| crystal | symmetry | case | functional | remark | theoretical energy band gap [eV] | lab value |
|---|---|---|---|---|---|---|
| Pu3Pb | P4mm | - | r²SCAN | - | 0.00 | - |
| SrGeOSe2 | P2_12_12_1 | - | HSE | - | 3.44 | band gap = 3.16 eV (UV-vis diffuse reflectance) |
| Fe5Al4Ge | P4/mmm | - | LDA+SOC | - | 0.00 | - |
| ordered Ti2PtSi1.5Ge0.5 | Amm2 | - | HSE | - | 0.00 | - |
| Y2Co6Al3B | P-6m2 | -3% uniaxial strain along [0001], other dimensions held | HSE | - | 0.00 | - |
| ordered Pb2Cu2Te0.5S0.5Se2 | P-1 | +2.4% biaxial strain in the (100) plane | vdW-DF3-opt2 | doubtful: the gap is so narrow that the bands may be crossed or inverted | 0.09 | - |
| CGa4Cl6O | R3m | at 1 GPa | HSE06+D3 | - | 3.59 | - |
| CaAgTeI | R-3m | - | B3PW91 | - | 3.15 | - |
| WNi4 | I4/m | +3% biaxial strain in the (110) plane | WC | - | 0.00 | - |
| Al5NPAs3 | R3m | - | HSE | - | 0.58 | - |
| VPO5 | P4_2/mbc | -1% uniaxial strain along [001] | GW (G₀W₀@r²SCAN) | - | 4.00 | - |
| Sn3MgO4 | Amm2 | - | GW (G₀W₀@r²SCAN) | - | 1.68 | - |